vdW-DF-C09 predicts that CdHfMoO6 in P312 has an elastic Debye temperature of 392.7 K.
DFT (PBE) gives Hf2CaPbO6 in I-42m a hole mass (harmonic mean over directions) of 1.428 m_e.
DFT (PBE) gives ordered Ge0.75Sn0.25 in P-4m2 a density of 5.195 g/cm³, a mean distance to the nearest neighbour of 2.566 Å, a lattice constant a of 4.231 Å, a lattice constant c of 6.010 Å and a mean distance from the Sn site to its 4 nearest neighbours of 2.656 Å.
CHGNet 0.3.0 (machine-learned potential) gives ordered In0.5Ga1.5O3 in Cm (-2.4% equibiaxial strain in (100)) an energy relative to the unstrained cell of 5.232 meV/atom and a mean in-plane stress, positive in tension of -2.733 GPa.
PBE+U gives MnTl2NaF6 in I4/mmm an energy of formation of -2.58 eV/atom.
DFT (LDA) predicts that NiCl2 in Fm-3m has a mean Fermi velocity of 1.944 10⁵ m/s, a largest spin moment on one atom of 1.342 μB and an energy relative to the R-3m structure of 534.3 meV/atom. Experiment gives NiCl2 (R-3m) an ordered moment of 2.11 μB (for Ni).
PET-OMAD-S (machine-learned potential) gives Ga5AlN6 in Cm (-2.4% biaxial strain in the (001) plane) an energy relative to the unstrained cell of 17.47 meV/atom and a mean in-plane stress, positive in tension of -10.74 GPa.
DFT (PBEsol) gives Ga2SrAs2 in P21/c a hole mass (harmonic mean over directions) of 0.535 m_e.
DFT (PBE) predicts that TiNbO4 in Pc (remark: doubtful) has a density of states within about 0.4 eV of the Fermi level of 0.464 states/eV per atom and a spin polarisation near the Fermi level of 56.87 %.
MACE-MPA-0+D3(BJ) (machine-learned potential) predicts that ordered Ge0.5Si0.5N in R3m (+2% equibiaxial strain in (0001)) has an energy relative to the unstrained cell of 9.742 meV/atom and a mean in-plane stress, positive in tension of 5.889 GPa.
DFT (PBEsol) predicts that CsNiCl3 in P63/mmc (+1.2% uniaxial strain along [0001]) has a volume of 25.6 Å³/atom. As measured, unstrained CsNiCl3 (P63/mmc) has a volume of 25.93 Å³/atom (100 K, diffraction).
DFT (PBEsol) gives HfZr2N3 in P-3m1 a density of states within about 0.2 eV of the Fermi level of 0.303 states/eV per atom.
GFN1-xTB (tight binding) gives PbSi5C6 in Cm a bulk modulus of 186 GPa.
DFT (LDA) predicts that purple plague (AuAl2) in Fm-3m has a volume of 17.6 Å³/atom. In experiments on it, the volume is 18.00 Å³/atom (diffraction).
rVV10 gives PtZrS4 in C2/m (+1.6% strain along [001], no Poisson relaxation) a hole mass (harmonic mean over directions) of 0.835 m_e, an energy relative to the unstrained cell of 1.560 meV/atom and a uniaxial stress, positive in tension of 1.442 GPa.
r2SCANh gives HfY2GeO7 in Cm (under 10 GPa) a calculated band gap of 3.86 eV.
MACE-MPA-0 (machine-learned potential) predicts that AlAuCu2 in Fm-3m has an energy of formation of -0.17 eV/atom.
DFT (r2SCAN) gives cubic perovskite CdCsF3 in Pm-3m (+2.4% axial strain in the [001] direction) (remark: doubtful) a hole mass (harmonic mean over directions) of 1.058 m_e.
PET-OMat-S (machine-learned potential) gives MnS2 in Pnma (-0.8% equibiaxial strain in (001)) (remark: doubtful: it relaxed to a cell whose proportions differ from the given one's by over 8%) an energy relative to the unstrained cell of 0.909 meV/atom and a mean in-plane stress, positive in tension of -1.008 GPa.
PBE+U predicts that HgCoMn6O12 in R-3 has a net moment of 1.25 μB/atom.
DFT (PBEsol) predicts that ZrNbN2 in P-6m2 has a density of 8.017 g/cm³, a mean distance to the nearest neighbour of 2.211 Å, a lattice constant a of 3.036 Å, a lattice constant c of 5.504 Å and a mean distance from the Nb site to its 6 nearest neighbours of 2.193 Å.
PBE+D3(BJ) gives MoSSe in P-6m2 a volume of 18.4 Å³/atom.
DFT (PBEsol) predicts that chalcopyrite GaCuSe2 (+1% axial strain in the [001] direction) has a lowest optical phonon at the zone centre (negative if imaginary) of 64.05 cm⁻¹.
TPSS gives ordered Hf0.75Zr0.25N in Imm2 a density of states within about 0.2 eV of the Fermi level of 0.246 states/eV per atom.